Simulation summary

[TPSS] GeH (P4₂/mmc, tetragonal): electronic DOS in a window of about ±0.2 eV centered on the Fermi energy = 0.286 states/eV per atom, mean magnitude of the group velocity on the Fermi surface = 11.18 10⁵ m/s
[DFT (PBEsol)] anatase TiO₂ (I4₁/amd, tetragonal), (001) in-plane biaxial strain of +1% (remark: without LO-TO splitting): ω_max(Γ) = 598 cm⁻¹ [measured: unstrained TiO2 (anatase, I41/amd): highest zone-centre phonon 639 cm⁻¹ (powder, Raman)]
[DFT (PBEsol)] Sc2AlPAs2 (P-6m2): enthalpy of formation = -0.55 eV atom⁻¹
[SevenNet-0 (machine-learned potential)] CdPb₃S₄ (Pmmm, orthorhombic), (001) in-plane biaxial strain of -1%: energy relative to the unstrained structure = 1.434 meV per atom, average in-plane stress (σxx + σyy)/2 (tensile > 0) = -0.907 GPa
[SevenNet-l3i5 (machine-learned potential)] ordered Hf₀.₂Zr₀.₈O₂ (I4/m, tetragonal) (remark: without LO-TO splitting): ω_max(Γ) = 623 cm⁻¹
[DFT (PBE)] PbCa₃F₈ (Cmmm, orthorhombic), (001) in-plane biaxial strain of +3%: lattice parameter a = 8.211 Å, b lattice parameter = 11.67 Å, cell length c = 3.862 Å, density ρ = 4.303 g/cm^3, mean distance to the closest neighbouring atom = 2.413 Å, minimum distance from Pb to its nearest neighbors = 2.537 Å
[r²SCAN+rVV10] TeMo₃O₁₂ (Pm, monoclinic): calculated band gap = 0.29 eV
[r2SCAN meta-GGA] NbTaN (Cm, monoclinic), -0.8% strain applied along the [100] axis: electronic DOS in a window of about ±0.2 eV centered on the Fermi energy = 0.347 states/eV per atom, energy relative to the unstrained structure = 1.018 meV per atom, applied uniaxial stress (σ > 0 for tension) = -2.809 GPa
[PET-OMat-S (machine-learned potential)] Mo₂HfN₃ (P3̄m1, trigonal): volume = 10.7 Å³/atom
[WC] AuPt₃ (Pm3̄m, cubic) (remark: without LO-TO splitting): ω_max(Γ) = 198 cm⁻¹
[PBE0@PBE] SnCdO₃ (R32, rhombohedral): calculated band gap = 2.75 eV [measured: SnCdO3 (Pnma): band gap 3.0 eV (powder)]
[r²SCAN+D3(BJ)] cubic antiperovskite SnCa₃O, +3.6% shear deformation between [001] and [110] (remark: doubtful: the gap is so narrow that the bands may be crossed or inverted): calculated minimum direct energy gap = 0.094 eV
[PBE+D3(BJ)] zinc blende CdTe (F4̄3m, cubic): enthalpy of formation = -0.30 eV atom⁻¹ [measured: formation enthalpy -92 kJ/mol (298 K)]
[DFT (PBE)] zinc blende BiIn, (110) in-plane biaxial strain of -2.4%: energy relative to the unstrained structure = 7.177 meV per atom, average in-plane stress (σxx + σyy)/2 (tensile > 0) = -1.252 GPa
[r2SCAN meta-GGA] ordered Ba₀.₅Sr₀.₅NbO₃ (P4/mmm, tetragonal), pressure: 5 GPa: electronic DOS in a window of about ±0.2 eV centered on the Fermi energy = 0.249 states/eV per atom
[PBE+D3(BJ)] Al₂InBN₄ (Cm, monoclinic): electron effective mass = 0.32 m₀
[r2SCAN meta-GGA] SbFeO₃ (R3c, rhombohedral): magnetic moment = 0.00 μ_B/atom
[EAM (force field)] L12 NiPt3 (Pm-3m) (remark: not the ground state): volume = 13.9 Å³/atom
[DFT-LDA] AlGaO₃ (R32, rhombohedral) (remark: doubtful: it includes the strain energy of another functional's geometry): enthalpy of formation = -2.74 eV atom⁻¹
[SevenNet-0 (machine-learned potential)] Sc2InN3 (C2/m), -2.4% biaxial strain in the (001) plane, other dimensions held: energy relative to the unstrained structure = 19.82 meV per atom, average in-plane stress (σxx + σyy)/2 (tensile > 0) = -11.92 GPa
[MACE-MPA-0 (machine-learned potential)] PbB₂SiO₆ (R3̄, rhombohedral): bulk elastic modulus = 143 GPa
[PW91] SnY₂CaS₆ (P6̄m2, hexagonal) (remark: doubtful: it includes the strain energy of another functional's geometry): enthalpy of formation = -1.40 eV atom⁻¹
[PET-OMat-S (machine-learned potential)] ordered NbAs₀.₂₅P₀.₇₅ (Pmm2, orthorhombic): enthalpy of formation = -0.90 eV atom⁻¹
[SevenNet-0 (machine-learned potential)] MnGaAlS4, sheet: enthalpy of formation = -0.67 eV atom⁻¹
[SevenNet-0 (machine-learned potential)] HfAl₂SrO₆ (R32, rhombohedral), pressure: 1.5 GPa: volume = 10.3 Å³/atom
[DFT (PBEsol)] spinel Cr₂HgS₄ (remark: doubtful: it includes the strain energy of another functional's geometry): enthalpy of formation = -0.59 eV atom⁻¹
[EAM (force field)] AlCuAgNi (F4̄3m, cubic) (remark: without LO-TO splitting): ω_max(Γ) = 235 cm⁻¹
[GW (G₀W₀@PBE)] SiC (P3m1, trigonal), +3% strain applied along the [0001] axis: calculated minimum direct energy gap = 3.767 eV [measured: unstrained SiC (3C, F-43m): smallest direct gap 6.0 eV (298 K)]
[MACE-MPA-0 (machine-learned potential)] In2GaSb3 (Cm): bulk elastic modulus = 43 GPa
[PET-OMat-S (machine-learned potential)] Sn₄Fe₃Ru (R3, rhombohedral): c44 = 36.42 GPa, ν (Hill average) = 0.293, isotropic aggregate VP = 3.869 km s⁻¹, S-wave velocity of the polycrystalline material = 2.091 km s⁻¹, elastic Debye temperature θD = 269.1 K
[DFT (PBEsol)] cristobalite-like GeSe₂ (I4̄2d, tetragonal), -1.6% strain applied along the [100] axis: volume = 26.5 Å³/atom
[r2SCAN meta-GGA] ordered In₀.₂₅Al₀.₇₅ (P6̄m2, hexagonal), in the CdAl₃ lattice (remark: without LO-TO splitting): ω_max(Γ) = 342 cm⁻¹